Simulation summary

optB88-vdW gives tetragonal zirconium oxide a compression modulus of 174 GPa. Measurements on ZrO2 (P21/c) find a bulk modulus of 187 GPa (single crystal, average of single-crystal elastic constants from Brillouin scattering). SevenNet-l3i5 (machine-learned potential) gives Al4P2AsSb in Pmm2 a compression modulus of 64 GPa. PBE predicts that InGaAlP3 in P3m1 (on the lattice of InGaAlAs3) has a compression modulus of 39 GPa. LDA predicts that WZ aluminum arsenide has a compression modulus of 76 GPa. In the lab, AlAs (zincblende, F-43m) shows a bulk modulus of 77 GPa. PBEsol predicts that B2 MnNi in Pm-3m has a compression modulus of 179 GPa. MACE-MPA-0 (machine-learned potential) gives AlTaB4 in Pmmm a compression modulus of 278 GPa. SevenNet-0 (machine-learned potential) gives Mo2GeSi3 in Amm2 a compression modulus of 194 GPa. r2SCAN gives Cu2CdTiSe4 in I-42m a compression modulus of 65 GPa. PBEsol predicts that Al2GaPAs2 in Cm has a compression modulus of 76 GPa. PBE predicts that B2 cobalt aluminide in Pm-3m has a compression modulus of 179 GPa. In the lab, CoAl (Pm-3m) shows a bulk modulus of 162 GPa (CsCl type). PET-OMat-S (machine-learned potential) predicts that Sn2Ni3La in P6/mmm has a compression modulus of 102 GPa. MACE-MPA-0 (machine-learned potential) predicts that B1 niobium(IV) carbide has a compression modulus of 335 GPa. Measurements on it find a bulk modulus of 296 GPa. PET-OMat-S (machine-learned potential) gives NbTiSr2O6 in P4/mmm a compression modulus of 168 GPa. MACE-MPA-0 (machine-learned potential) gives MnLi2O2 in Immm (remark: not the ground state; doubtful: it relaxed to a cell whose proportions differ from the given one's by over 8%) a compression modulus of 68 GPa. PET-OMAD-S+D3(BJ) (machine-learned potential) gives AlOCl (aluminum oxide chloride) in Pmmn a compression modulus of 58 GPa. SevenNet-l3i5 (machine-learned potential) gives Co4MoTi in P-6m2 a compression modulus of 208 GPa. MACE-MPA-0 (machine-learned potential) gives L12 Zn3Nb a compression modulus of 168 GPa. EAM (force field) predicts that AlAgTi in P3m1 has a compression modulus of 86 GPa. SevenNet-l3i5 (machine-learned potential) predicts that TaO2 (tantalum dioxide) in Pa-3 has a compression modulus of 232 GPa. MACE-MPA-0 (machine-learned potential) predicts that Ti3NbO8 in Cm has a compression modulus of 150 GPa. PET-OMAD-S (machine-learned potential) gives wurtzite lithium fluoride a compression modulus of 54 GPa. Experiment gives LiF (Fm-3m) a bulk modulus of 69.6 GPa. PBEsol gives RuSc2LaO6 in R3 a compression modulus of 159 GPa. MACE-MPA-0 (machine-learned potential) predicts that YNbO4 (yttrium niobate) in P2/c has a compression modulus of 143 GPa. SevenNet-l3i5 (machine-learned potential) gives NaAg2AsS4 in I-42m a compression modulus of 35 GPa. GFN1-xTB (tight binding) gives W3LiS6 in P-3m1 a compression modulus of 73 GPa. GFN1-xTB (tight binding) predicts that Ga3As2P in P3m1 (on the lattice of In3As2P) has a compression modulus of 27 GPa. PET-OMat-S (machine-learned potential) gives Al4PAs3 in Pmm2 a compression modulus of 71 GPa. PBE gives Al5P3As2 in R3m a compression modulus of 76 GPa. PET-OMat-S (machine-learned potential) predicts that AlLiZr4C2 in P-6m2 has a compression modulus of 66 GPa. PET-OMAD-S (machine-learned potential) predicts that InGaSb2 in P3m1 has a compression modulus of 44 GPa. PBEsol gives TiO2 (titania) in P3221 a compression modulus of 43 GPa. In experiments on TiO2 (rutile, P42/mnm), the bulk modulus is 213.6 GPa (single crystal, 298 K, isothermal, ultrasonic). r²SCAN+D3(BJ) predicts that In3PSb2 in Imm2 has a compression modulus of 52 GPa.